First-principles data

formula	symmetry	case	theory	remark	result	experiment
trigonal TaNbN	P31m	-	rSCAN	-	average DOS within approximately ±0.4 eV of the Fermi level 0.369 states/eV per atom	-
monoclinic PdTaNbSe6	Cm	substitutional antimony impurity at the selenium site (site 1 of 6), 1 in 30	rev-vdW-DF2	doubtful: it includes the strain energy of another functional's geometry	substitutional energy 1.5 eV	-
tetragonal Rb2PdAgF6	I4/mmm	-	r²SCAN	doubtful: this method may have relaxed the cell to another structure than the given one	average DOS within approximately ±0.4 eV of the Fermi level 0.259 states/eV per atom	-
Ba2LaTaO6	R-3	neutral O vacancy, 30-atom cell, from the pure elements	GGA-PBEsol	-	defect formation energy 6.4 eV	-
monoclinic Sn3S4Se2	Cm	-	PBE+D3(BJ)	-	harmonic average of the effective mass of holes over crystal directions 1.111 m_0	-
monoclinic Pb3Sn2S3Se2	Cm	neutral antisite tin on the selenium sublattice (site 1 of 2), 30-atom cell, from the pure elements	PET-OMat-S (machine-learned potential)	-	defect formation energy 2.2 eV	-
monoclinic ordered In0.5Ga0.5Sb	Cm	(010)-oriented surface, 5.7 Å film	GGA-PBEsol	-	average DOS within approximately ±0.2 eV of the Fermi level 0.387 states/eV per atom	-
B1 baria	-	(001)-oriented surface, 8.2 Å film	SCAN	doubtful: it includes the strain energy of another functional's geometry	E_surf 0.5 J m⁻²	-
Ge2N2O	Cmc21	-	GGA-PBE	-	cell length a 9.460 Å; unit cell dimension b 5.852 Å; length of lattice vector c 5.193 Å; ρ 4.373 g cm⁻³; average distance from each atom to its closest neighbor 1.817 Å; shortest interatomic distance 1.794 Å	a = 9.312, b = 5.755, c = 5.105 Å (time-of-flight neutron diffraction, on the paper's own axes)
hexagonal MnFeAs	P-62m	-	GGA-PBE	-	average DOS within approximately ±0.4 eV of the Fermi level 0.522 states/eV per atom; spin polarisation of the electronic states near the Fermi level -33.84 %; max. atomic spin moment ms 2.978 μ_B	MnFeAs (tetragonal, P4/nmm): ordered moment = 3.6 μB (for Mn, 290 K)
orthorhombic ordered Ta0.5Nb0.5P	Imm2	-	PET-OMat-S+D3(BJ) (machine-learned potential)	-	G_Hill 119.1 GPa; isotropic Young's modulus in the Voigt–Reuss–Hill (VRH) scheme 299.7 GPa; Poisson's ratio (Hill) 0.258	-
monoclinic ordered SnPtS3.5Se0.5	Cm	-	PET-OMat-S+D3(BJ) (machine-learned potential)	-	heat of formation -0.5 eV atom⁻¹	-